* EuF3 (europic fluoride) in Pnma: PET-OMATPES (a learned potential that was trained on r²SCAN), at its own relaxed structure and not DFT's volume per atom 13 Å^3/atom [experiment: volume 12.74 Å³/atom (diffraction)]
* EuMnO3 in Pnma: PBEsol, at 300 K with vibrations, on the crystal relaxed again in that volume per atom 11 Å^3/atom [experiment: volume 11.67 Å³/atom (diffraction)]
* Pb2O3 (dilead trioxide) in P21/c: LAK volume per atom 16 Å^3/atom [experiment: volume 15.28 Å³/atom (diffraction)]
* Mo (molybdenum): B3LYP volume per atom 16 Å^3/atom [experiment: volume 15.58 Å³/atom (diffraction)]